{"compound": "SeS2", "space_group": "C2", "system": "+1.5% uniaxial strain along [010]", "method": "r²SCAN+D3(BJ)", "average volume per atom [Å^3/atom]": 25.7}
{"compound": "emplectite (CuBiS2)", "method": "r2SCAN meta-GGA", "theoretical band gap [eV]": 0.73, "experiment": "band gap = 1.65 eV"}
{"compound": "TiZrBi", "space_group": "I4/mmm", "method": "r2SCAN meta-GGA", "average volume per atom [Å^3/atom]": 22.3}
{"compound": "4H-SiC", "space_group": "P63mc", "system": "+1.6% uniaxial strain along [11-20]", "method": "DFT-LDA", "average volume per atom [Å^3/atom]": 10.3, "experiment": "unstrained SiC (24-layer polytype, R3m): volume = 10.37 Å³/atom (diffraction)"}
{"compound": "MgCd2Te3", "space_group": "Cmc21", "system": "-0.75% uniaxial strain along [001]", "method": "r2SCAN meta-GGA", "strain energy per atom [meV/atom]": 0.318, "uniaxial stress (tension positive) [GPa]": -0.390}
{"compound": "ScLaZnIn", "space_group": "F-43m", "method": "r²SCAN+SOC", "density of states within about 0.2 eV of the Fermi energy [states/eV per atom]": 0.803, "mean magnitude of the group velocity on the Fermi surface [10⁵ m/s]": 3.157}
{"compound": "ScIr2Al3", "space_group": "P6/mmm", "method": "LAK", "average volume per atom [Å^3/atom]": 16.4}
{"compound": "La2O3", "space_group": "R-3c", "method": "r2SCAN meta-GGA", "density [g/cc]": 6.138, "mean nearest-neighbour distance [Å]": 2.401, "cell parameter a [Å]": 6.251, "lattice parameter c [Å]": 15.63, "minimum pair distance r_min around La sites [Å]": 2.401, "experiment": "La2O3 (P-3m1): density = 6.51 g/cm³ (theoretical full density)"}
{"compound": "Cd6S5Se", "space_group": "C2/m", "method": "PET-MAD-S 1.6 (machine-learned potential)", "average volume per atom [Å^3/atom]": 20.6}
{"compound": "K2AuH", "space_group": "R-3m", "method": "PET-MAD-S 1.6 (machine-learned potential)", "heat of formation [eV per atom]": -0.22}
{"compound": "Na2ScO6Cl", "space_group": "R-3", "method": "SOGGA", "orientationally averaged effective hole mass (harmonic average) [m0]": 2.725, "GH [GPa]": 80.04, "VRH-averaged elastic modulus E [GPa]": 201.8, "elastic constant C11 [GPa]": 258.2, "elastic constant C12 [GPa]": 92.96}
{"compound": "Cu2SnS2Se", "space_group": "Imm2", "method": "PET-MAD-S 1.6 (machine-learned potential)", "average volume per atom [Å^3/atom]": 21.0}
{"compound": "CdCuOS", "space_group": "P4/nmm", "system": "+0.75% equibiaxial strain in (100)", "method": "optB88-vdW", "average volume per atom [Å^3/atom]": 16.7}
{"compound": "Sr2CdAsSb", "space_group": "Cmc2_1", "system": "+0.5% equibiaxial strain in (010)", "method": "optB88-vdW", "theoretical Eg^dir [eV]": 0.319}
{"compound": "HfTa3Ti6Ir2", "space_group": "R3m", "method": "MACE-MPA-0 (machine-learned potential)", "average volume per atom [Å^3/atom]": 17.1}
{"compound": "YNaSTe", "space_group": "R3m", "method": "WC", "theoretical band gap [eV]": 1.17}
{"compound": "ZnZrPbO5", "space_group": "P-1", "method": "r2SCAN meta-GGA", "remark": "doubtful", "orientationally averaged effective hole mass (harmonic average) [m0]": 2.339}
{"compound": "TaIn2", "space_group": "P4/mmm", "method": "r2SCAN meta-GGA", "density of states within about 0.4 eV of the Fermi energy [states/eV per atom]": 0.382, "highest Γ-point phonon frequency of the simulation cell [1/cm]": 181.7}
{"compound": "V6N2O", "space_group": "P-31m", "method": "PBEsol+DMFT", "max. long-lived d moment (PM state) [μ_B]": 0.222, "largest instantaneous d-shell magnetic moment [μ_B]": 1.843, "quasiparticle mass enhancement": 1.360}
{"compound": "ZrV3C4", "space_group": "Pm-3m", "method": "r²SCAN-L", "density of states within about 0.2 eV of the Fermi energy [states/eV per atom]": 0.581}
{"compound": "Hg2AlBiO6", "space_group": "R3", "system": "on the lattice of Cd2AlBiO6", "method": "OFR2", "remark": "doubtful: the gap is so narrow that the bands may be crossed or inverted", "theoretical Eg^dir [eV]": 0.150}
{"compound": "Cd5S2Se3", "space_group": "R3m", "system": "+1% biaxial strain in the (0001) plane, other dimensions held", "method": "Stillinger-Weber (force field)", "lowest zone-centre optic mode frequency (negative when imaginary) [1/cm]": 44.24}
{"compound": "CaAuMnSi2", "space_group": "I-4m2", "method": "HSE06 hybrid DFT", "elastic constant C13 [GPa]": 57.80, "elastic constant C33 [GPa]": 165.3, "elastic constant C44 [GPa]": 56.04, "maximum spin magnetic moment on a single atom [μ_B]": 4.195, "Poisson's ratio (Hill)": 0.255, "aggregate compressional wave velocity VP [km s⁻¹]": 4.981}
{"compound": "MgLa2GaN", "space_group": "P4/mmm", "method": "r²SCAN-L", "average volume per atom [Å^3/atom]": 22.6}
{"compound": "TlBiS2", "space_group": "R-3m", "method": "r²SCANh", "theoretical band gap [eV]": 1.09, "experiment": "band gap = 0.4 eV"}
{"compound": "LaYCu2", "space_group": "Amm2", "system": "constrained to the LaYPd2 lattice", "method": "DFT (PBEsol)", "theoretical band gap [eV]": 0.00}
{"compound": "Y2SiSe", "space_group": "P4/mmm", "system": "constrained to the Sc2SiSe lattice", "method": "r2SCAN meta-GGA", "mean nearest-neighbour distance [Å]": 2.724, "average distance from the Y site to its 6 nearest neighbors [Å]": 2.733}
{"compound": "Mg2PbS3", "space_group": "P-3m1", "method": "DFT (PBEsol)", "me* [m0]": 0.37}
{"compound": "MgCd5S2Te4", "space_group": "P3m1", "system": "at 6 gigapascals", "method": "DFT (PBEsol)", "theoretical band gap [eV]": 0.18}
{"compound": "Li2HfCl6", "space_group": "R-3", "system": "-3% [11-20] uniaxial strain, lateral dimensions fixed", "method": "r²SCAN+rVV10", "theoretical band gap [eV]": 4.50}
{"compound": "Rb2TeF4Br2", "space_group": "I4/mmm", "method": "r2SCAN meta-GGA", "cell parameter a [Å]": 7.326, "lattice parameter c [Å]": 9.289, "density [g/cc]": 3.560, "mean nearest-neighbour distance [Å]": 2.387, "mean interatomic distance between rubidium and its 4 nearest neighbouring atoms [Å]": 2.820}
{"compound": "LiNbIrIn", "space_group": "F-43m", "method": "BEEF-vdW", "lowest zone-centre optic mode frequency (negative when imaginary) [1/cm]": 161.8}